Calculated properties

DFT-HSE06 predicts that the (100) surface plane of YCaSe₂F in P4/nmm, tetragonal (7.9 Å film) has an EA of 3.59 eV. DFT-r2SCAN gives Al substituting for Pt in L12 Pt3In in Pm-3m (1 in 24) a DOS within ~0.4 eV of E_F of 0.521 states/eV per atom. DFT-r2SCAN gives NiPt₃ in Pmmm, orthorhombic a cell volume per atom of 14.3 A^3/atom. DFT-r2SCAN predicts that Ag₂Ta₃ in Fmmm, orthorhombic has an incompressibility of 172 GPa. r2SCAN+rVV10 predicts that neutral W on the Se site (site 1 of 2) in W₄NbS₈Se₂ in Cm, monoclinic (30-atom cell) has an average nearest-neighbor outward relaxation at the defect site of -0.050 Å and a largest displacement of a host atom of 0.084 Å. MEAM (force field) predicts that Ni₃Ti in I4/mmm, tetragonal has a cell volume per atom of 12.0 A^3/atom. In experiments on Ni3Ti (P63/mmc), the volume is 11.67 Å³/atom (diffraction). DFT-HSE06 gives the (110) surface plane of HgRbF₂Br in P2₁/m, monoclinic (11.7 Å film) a VBM depth below vacuum of 7.63 eV. DFT-PBEsol gives S substituting for Se (site 4 of 4) in Pb7Se4Te3 in Cm (1 in 12) an a of 7.632 Å, a unit-cell edge length b of 4.411 Å, a c-axis lattice parameter of 25.35 Å, a ⟨d⟩ from the doped site to its 6 NNs of 3.002 Å and a relative change in mean atomic volume of -0.440 %. DFT-PBEsol gives HfSc₃O₆ in P2₁/m, monoclinic an incompressibility of 202 GPa. HLE17 predicts that a Bi-on-Ti substitution in tetragonal strontium titanium oxide in I4/mcm, tetragonal (1 in 8) (remark: doubtful) has a total spin magnetic moment of the cell of 0.111 μB and a largest single-site spin moment (m_max) of 0.021 μB. HISS gives the (11-20) surface plane of Sc₃S₂ in R-3m, rhombohedral (5.3 Å film) a calculated bandgap of 0.00 eV. DFT-r2SCAN predicts that the (001) surface plane of pyroxene-type iron metagermanate (5.0 Å film) has a largest single-site spin moment (m_max) of 3.435 μB. DFT-PBEsol predicts that the (10-10) surface plane of MoFe₂ in P6₃/mmc, hexagonal (8.0 Å film) has a work function Φ of 4.48 eV. HSEsol predicts that a 2D form of indium sulphide (In₂S₃) in Cmc2₁, orthorhombic (1 layer) (remark: doubtful) has a harmonic mean of the directional hole effective masses of 1.433 m_e. MACE-MPA-0 (machine-learned potential) gives Sc₄As₂PSe in P4/mmm, tetragonal a S-wave velocity of the polycrystalline material of 3.726 km/s and an elastic Debye temperature θ_D of 451.7 K. DFT-HSE06 predicts that the (110) surface plane of Pt₅Co₃ in P4/mmm, tetragonal (9.5 Å film) has a work function Φ of 4.99 eV. MS2 predicts that Zn₄MgO₅ in R3m, rhombohedral (remark: doubtful: it includes the strain energy of another functional's geometry) has an enthalpy of formation of -1.73 eV atom⁻¹. DFT-HSE06 gives the (11-20) surface of Sc2SbSe in P-6m2 (7.9 Å film) a calculated bandgap of 0.00 eV. r2SCAN+SOC predicts that the (100) surface plane of Sc₅GeTe₅ in C2/m, monoclinic (6.0 Å film) has a work function Φ of 4.09 eV. DFT-HSE06 gives a S-on-O substitution (site 3 of 3) in Fe₃LaB₄O₁₂ in R32, rhombohedral (4.17% S) (remark: not the ground state) a calculated largest E_g near the Fermi energy of 2.774 eV, a calculated HOMO-LUMO gap of 2.774 eV, a total spin magnetic moment of the cell of 30 μB and a largest single-site spin moment (m_max) of 4.207 μB. SevenNet-l3i5 (machine-learned potential) predicts that Cl substituting for F (site 3 of 3) in BaSn2F5I in Pmma (1 in 20) has a substitutional energy of 2.21 eV. HSE03 predicts that a neutral Si vacancy (3-fold site) in Sr₃Si₅ in P31m, trigonal (48-atom cell) has a DOS within ~0.4 eV of E_F of 0.299 states/eV per atom. PBEsol+DMFT gives Pd₅CrP in P4/mmm, tetragonal a largest local d moment surviving at long times in the paramagnet of 4.211 μB and a max. d-shell μ_inst of 4.321 μB. DFT-r2SCAN predicts that Ga₃NPSb in Cm, monoclinic has a DOS within ~0.2 eV of E_F of 0.099 states/eV per atom.